1. 3R-MoS2 (space group R3m), +2.25% shear strain between [11-20] and [0001]: GFN1-xTB (tight binding) (remark: doubtful: it relaxed to a cell whose proportions differ from the given one's by over 8%) m<sub>h</sub>* (harmonic average over directions) 0.990 m₀, energy relative to the unstrained structure 0.256 meV atom⁻¹, shear component of the stress tensor 0.197 GPa; vs experimental value: unstrained MoS2 (2H, P63/mmc): hole mass = 0.8 m_e (in the basal plane, 20 K, ARPES)
2. GaNF (space group C2/m): rVV10 m<sub>h</sub>* (harmonic average over directions) 2.325 m₀
3. InGa4Al2As7 (space group R3m): r²SCAN m<sub>h</sub>* (harmonic average over directions) 0.199 m₀
4. barium nickel trioxide (BaNiO3) (space group No. 186), biaxial ε∥ = +2%, (10-10) plane: PBEsol m<sub>h</sub>* (harmonic average over directions) 2.031 m₀, energy relative to the unstrained structure 4.732 meV atom⁻¹, average in-plane normal stress (+ tensile, − compressive) 3.176 GPa
5. Cd5Mg2STe6 (space group Cm): PBEsol m<sub>h</sub>* (harmonic average over directions) 0.233 m₀
6. PbRhZrLi (space group F-43m): TASK m<sub>h</sub>* (harmonic average over directions) 0.487 m₀
7. Al<sub>3</sub>Ga<sub>3</sub>Sb<sub>2</sub>PAs<sub>3</sub> (space group Cm): PBEsol m<sub>h</sub>* (harmonic average over directions) 0.156 m₀
8. Hg<sub>3</sub>AsCl<sub>2</sub>Br (space group Pm): PBEsol (remark: doubtful: the gap is so narrow that the bands may be inverted) m<sub>h</sub>* (harmonic average over directions) 0.078 m₀
9. Rb2I3Br (space group C2/m), on the lattice of K2I3Br: TASK (remark: doubtful) m<sub>h</sub>* (harmonic average over directions) 1.825 m₀
10. WV<sub>2</sub>O<sub>8</sub> (space group P1), P1 site ordering, fraction of unlike pairs = 75%: r²SCAN m<sub>h</sub>* (harmonic average over directions) 2.032 m₀, configurational energy relative to the ordered Cm structure containing 20% unlike pairs 5.677 meV atom⁻¹
11. RbK4CuAs2 (space group R-3m): LAK (remark: doubtful) m<sub>h</sub>* (harmonic average over directions) 1.190 m₀
12. C<sub>2</sub>Cl<sub>4</sub>N<sub>3</sub>P (space group Cmcm): r2SCAN+D3(BJ) m<sub>h</sub>* (harmonic average over directions) 1.806 m₀